First-principles data

Sb substituting for P (site 2 of 2) in NaLiFe2P2 [P4mm] (1 in 8) was studied in r²SCAN, where its unit cell dimension a equals 3.761 Å, its lattice parameter c equals 6.489 Å, its ⟨dNN⟩ (dopant site, 4-fold coordination) equals 2.491 Å and its relative variation of the volume per atom equals 3.196 %. Ru2W [I4_1/amd] was studied in r²SCAN, where its unit cell dimension a equals 3.816 Å, its lattice parameter c equals 23.62 Å, its ρ_calc equals 14.91 g/cm³, its average nearest-neighbor distance equals 2.672 Å and its minimum atomic pair distance r_min equals 2.658 Å. Sb_S (site 1 of 7) in ordered MoVS3.5Se0.5 [P1] (1/14 substitution) was studied in r²SCAN+D3(BJ), where its unit cell dimension a equals 3.168 Å, its b lattice parameter equals 5.507 Å, its lattice parameter c equals 12.67 Å, its ⟨dNN⟩ (dopant site, 3-fold coordination) equals 2.809 Å and its relative variation of the volume per atom equals 0.875 %. Zr_Ru in FeSi-type GeRu (1/16 substitution) was studied in r²SCAN, where its unit cell dimension a equals 4.887 Å, its ⟨dNN⟩ (dopant site, 13-fold coordination) equals 2.833 Å and its relative variation of the volume per atom equals 2.046 %. GaGeLaZn2 [Imm2] was studied in r²SCAN, where its unit cell dimension a equals 4.314 Å, its b lattice parameter equals 4.346 Å, its lattice parameter c equals 10.46 Å, its ρ_calc equals 6.979 g/cm³, its average nearest-neighbor distance equals 2.635 Å and its minimum atomic pair distance r_min equals 2.454 Å. Within r²SCAN, tungsten diphosphide [C2/m] is found to have a unit cell dimension a of 8.483 Å, a b lattice parameter of 3.190 Å, a lattice parameter c of 7.474 Å and a conventional-cell β of 119.3 °. When it is measured, a = 8.49, b = 3.162, c = 7.456 Å (alpha, monoclinic OsGe2-type, single crystal, single-crystal X-ray diffraction, on the paper's own axes). Co_Si (site 5 of 13) in ordered Sn0.1875Si0.8125 [Cm] (1/26 substitution) was studied in r²SCAN, where its unit cell dimension a equals 26.11 Å, its b lattice parameter equals 3.940 Å, its lattice parameter c equals 6.905 Å, its ⟨dNN⟩ (dopant site, 4-fold coordination) equals 2.228 Å and its relative variation of the volume per atom equals -1.820 %. Within r²SCAN, Sn_Si in chalcopyrite-type zinc silicon diphosphide (1/8 substitution) is found to have a unit cell dimension a of 5.413 Å, a lattice parameter c of 10.57 Å, a ⟨dNN⟩ (dopant site, 4-fold coordination) of 2.473 Å and a relative variation of the volume per atom of 2.296 %. ordered CdS0.25Se0.25Te0.5 [I-42m] was studied in r²SCAN, where its unit cell dimension a equals 6.301 Å and its lattice parameter c equals 12.50 Å. Pt3Ir2Al [Cmmm] was studied in r²SCAN, where its unit cell dimension a equals 3.862 Å, its b lattice parameter equals 11.63 Å, its lattice parameter c equals 7.811 Å, its ρ_calc equals 18.86 g/cm³, its average nearest-neighbor distance equals 2.675 Å and its average distance from Al to its 12 nearest neighbors equals 2.734 Å. In3Zr5 [P6_3/mcm] was studied in r²SCAN, where its unit cell dimension a equals 8.535 Å and its lattice parameter c equals 5.838 Å. Within r²SCAN, Al_Si in CoCs2O4Si [Cmc2_1] (1/4 substitution) is found to have a unit cell dimension a of 5.848 Å, a b lattice parameter of 12.48 Å, a lattice parameter c of 8.156 Å, a ⟨dNN⟩ (dopant site, 4-fold coordination) of 1.771 Å and a relative variation of the volume per atom of 0.733 %. Within r²SCAN, Si_Ga (site 1 of 4) in ordered In0.5Ga0.5P0.125Sb0.875 [Pm] (1/8 substitution) is found to have a unit cell dimension a of 6.246 Å, a b lattice parameter of 4.450 Å, a lattice parameter c of 17.72 Å, a ⟨dNN⟩ (dopant site, 4-fold coordination) of 2.643 Å and a relative variation of the volume per atom of 0.559 %. Within r²SCAN, InAlB2N4 [Pm] is found to have a unit cell dimension a of 4.745 Å, a b lattice parameter of 2.894 Å and a lattice parameter c of 5.276 Å. Within GGA-PBEsol, AgSe3SrY [P2_1/m] is found to have a unit cell dimension a of 8.306 Å, a b lattice parameter of 4.111 Å, a lattice parameter c of 9.179 Å, a ρ_calc of 5.700 g/cm³, an average nearest-neighbor distance of 2.778 Å and a conventional-cell β of 104.3 °. Within r²SCAN, Pb_Si (next to 6 Hf and 2 Si) in hafnium disilicide [C2/c] (1/20 substitution) is found to have a unit cell dimension a of 3.691 Å, a b lattice parameter of 14.74 Å, a lattice parameter c of 3.674 Å, a ⟨dNN⟩ (dopant site, 8-fold coordination) of 2.862 Å and a relative variation of the volume per atom of 2.933 %. Mn substituting for Cd (next to 4 Se) in MgCd4S3Se2 [Cm] (1 in 12) was studied in r²SCAN, where its unit cell dimension a equals 7.244 Å, its b lattice parameter equals 4.182 Å, its lattice parameter c equals 17.29 Å, its ⟨dNN⟩ (dopant site, 4-fold coordination) equals 2.520 Å and its relative variation of the volume per atom equals -0.928 %. Pb_Ge in cristobalite-type germanium oxide [P4_12_12] (1/8 substitution) was studied in HSE, where its unit cell dimension a equals 5.149 Å, its lattice parameter c equals 7.407 Å, its ⟨dNN⟩ (dopant site, 4-fold coordination) equals 2.028 Å and its relative variation of the volume per atom equals 4.847 %. Within GGA-PBEsol, WRh2Co [Ama2] is found to have a unit cell dimension a of 4.251 Å, a b lattice parameter of 9.232 Å and a lattice parameter c of 5.332 Å. Al2Cu3Ni [C2/m] was studied in GGA-PBEsol, where its unit cell dimension a equals 4.598 Å, its b lattice parameter equals 2.654 Å, its lattice parameter c equals 12.18 Å, its ρ_calc equals 6.774 g/cm³, its average nearest-neighbor distance equals 2.526 Å and its average distance from Ni to its 12 nearest neighbors equals 2.569 Å. Ag_Cu in cuprous hexafluoroantimonate [P-31c] (1/6 substitution) was studied in r²SCAN, where its unit cell dimension a equals 5.199 Å, its lattice parameter c equals 9.853 Å, its ⟨dNN⟩ (dopant site, 6-fold coordination) equals 2.372 Å and its relative variation of the volume per atom equals 2.644 %. C2GaMgV4 [P-6m2] was studied in r²SCAN, where its unit cell dimension a equals 2.934 Å and its lattice parameter c equals 13.39 Å. Hf_Ir in IrNb3 [Pm-3n] (1/8 substitution) was studied in r²SCAN, where its unit cell dimension a equals 5.172 Å, its ⟨dNN⟩ (dopant site, 12-fold coordination) equals 2.932 Å and its relative variation of the volume per atom equals 1.275 %. Mg3Pt12Bi [P4/mmm] was studied in r²SCAN, where its unit cell dimension a equals 3.968 Å and its lattice parameter c equals 16.01 Å. AgAl4Ni3 [R3m] was studied in GGA-PBEsol, where its unit cell dimension a equals 2.721 Å, its lattice parameter c equals 51.77 Å, its ρ_calc equals 5.880 g/cm³, its average nearest-neighbor distance equals 2.563 Å and its minimum atomic pair distance r_min equals 2.399 Å. Within r²SCAN, Ag substituting for Cu in SrCu2O3 [Cmmm] (1 in 12) is found to have a unit cell dimension a of 3.969 Å, a b lattice parameter of 11.54 Å, a lattice parameter c of 3.501 Å, a ⟨dNN⟩ (dopant site, 4-fold coordination) of 2.106 Å and a relative variation of the volume per atom of 1.340 %. Ga_In (site 3 of 3) in In3SSe2 [C2/m] (1/18 substitution) was studied in r²SCAN+D3(BJ), where its unit cell dimension a equals 11.55 Å, its b lattice parameter equals 4.028 Å, its lattice parameter c equals 14.18 Å, its ⟨dNN⟩ (dopant site, 4-fold coordination) equals 2.537 Å and its relative variation of the volume per atom equals -0.565 %. Within HSE, Se substituting for I in MgH4O2I2 [C2/m] (1 in 6) is found to have a unit cell dimension a of 10.22 Å, a b lattice parameter of 8.838 Å, a lattice parameter c of 4.233 Å, a ⟨dNN⟩ (dopant site, 2-fold coordination) of 2.686 Å and a relative variation of the volume per atom of -1.613 %. Within GGA-PBEsol, Fe5Co6Ga [Immm] is found to have a unit cell dimension a of 3.971 Å, a b lattice parameter of 5.620 Å, a lattice parameter c of 11.92 Å, a ρ_calc of 8.771 g/cm³, an average nearest-neighbor distance of 2.414 Å and a minimum atomic pair distance r_min of 2.405 Å. Within r²SCAN, ordered Sc0.5In0.125Ga0.375N [P3m1] is found to have a unit cell dimension a of 3.395 Å and a lattice parameter c of 21.46 Å. Ge3Lu3Ru2 [Cmcm] was studied in r²SCAN, where its unit cell dimension a equals 4.200 Å, its b lattice parameter equals 10.58 Å, its lattice parameter c equals 13.64 Å, its ρ_calc equals 10.36 g/cm³, its average nearest-neighbor distance equals 2.632 Å and its minimum atomic pair distance r_min equals 2.413 Å. Experiment gives it a = 4.205, b = 10.561, c = 13.639 Å (single crystal, single-crystal X-ray diffraction, on the paper's own axes). Within r²SCAN, I_S (site 2 of 2) in a sheet of ordered W0.75Mo0.25STe (1/12 substitution) is found to have a unit cell dimension a of 3.394 Å, a b lattice parameter of 11.74 Å, a height difference Δz between the highest and lowest atoms of 3.885 Å, a ⟨dNN⟩ (dopant site, 3-fold coordination) of 2.821 Å and a relative change in area per atom of 1.704 %.